Relaxed structures from a DFT study of 2H-MoSe2 (P63/mmc) with Ge on 2.08% of the Se sites (6.7×10²⁰ cm⁻³); bulk layered crystal, periodic array of neutral dopants, at the undoped r2SCAN+rVV10 lattice

They can include metastable forms, forms that only their symmetry keeps from distorting, and reference structures, such as a clean host or a free molecule. Many lattices were held, and may come from another functional.

A doped cell (1 Ge, 24 Mo and 47 Se atoms), relaxed in r2SCAN+rVV10 on the undoped crystal's lattice:
72
Lattice="9.916 -5.725 0 0 -11.45 0 0 0 -13.0926" pbc="T T T"
Se 6.612 -13.363 -11.469
Se 1.654 -10.501 -11.473
Se 4.957 -10.5 -11.47
Se 8.264 -10.501 -11.47
Se 0 -7.635 -11.473
Se 3.305 -7.638 -11.469
Se 6.611 -7.636 -11.47
Se 1.652 -4.776 -11.47
Se 4.959 -4.775 -11.47
Se 8.263 -4.775 -11.473
Se 0 -1.911 -11.469
Se 3.305 -1.911 -11.47
Mo 4.959 -12.409 -9.808
Mo 8.265 -12.41 -9.805
Mo 0 -9.545 -9.817
Mo 3.303 -9.547 -9.806
Mo 6.611 -9.546 -9.81
Mo 1.651 -6.685 -9.805
Mo 4.957 -6.684 -9.808
Mo 8.264 -6.681 -9.806
Mo 0 -3.82 -9.808
Mo 3.306 -3.821 -9.81
Mo 6.613 -3.822 -9.806
Mo 1.652 -0.956 -9.806
Se 4.959 -10.5 -8.15
Se 8.263 -10.499 -8.151
Se 6.61 -7.638 -8.151
Se 1.653 -4.774 -8.151
Se 4.957 -4.775 -8.151
Se 3.306 -1.914 -8.15
Se 8.274 -16.219 -8.145
Se 6.611 -13.364 -8.148
Se 1.642 -10.494 -8.144
Se 0 -7.65 -8.143
Se 3.305 -7.638 -8.148
Se 0 -1.912 -8.148
Se 8.246 -12.376 -4.953
Se 3.332 -9.53 -4.953
Se 1.67 -6.651 -4.953
Se 8.254 -6.697 -4.953
Se 6.584 -3.805 -4.953
Se 1.662 -0.972 -4.953
Se 4.953 -12.393 -4.93
Se 6.611 -9.533 -4.944
Se 4.964 -6.668 -4.93
Se 0 -3.816 -4.93
Se 3.306 -3.808 -4.944
Ge 0 -9.533 -4.687
Mo 6.611 -13.351 -3.285
Mo 1.754 -10.547 -3.284
Mo 4.97 -10.474 -3.275
Mo 8.245 -10.486 -3.275
Mo 3.305 -7.626 -3.285
Mo 6.617 -7.642 -3.275
Mo 0 -7.508 -3.283
Mo 1.671 -4.761 -3.275
Mo 8.162 -4.822 -3.283
Mo 4.947 -4.749 -3.275
Mo 0 -1.901 -3.285
Mo 3.299 -1.917 -3.275
Se 0 -9.535 -1.735
Se 6.585 -15.249 -1.603
Se 4.958 -12.397 -1.624
Se 8.241 -12.38 -1.602
Se 3.331 -9.524 -1.603
Se 6.611 -9.533 -1.606
Se 1.675 -6.655 -1.602
Se 4.958 -6.672 -1.624
Se 8.26 -6.699 -1.602
Se 0 -3.81 -1.623
Se 3.305 -3.808 -1.606
Se 1.657 -0.974 -1.603
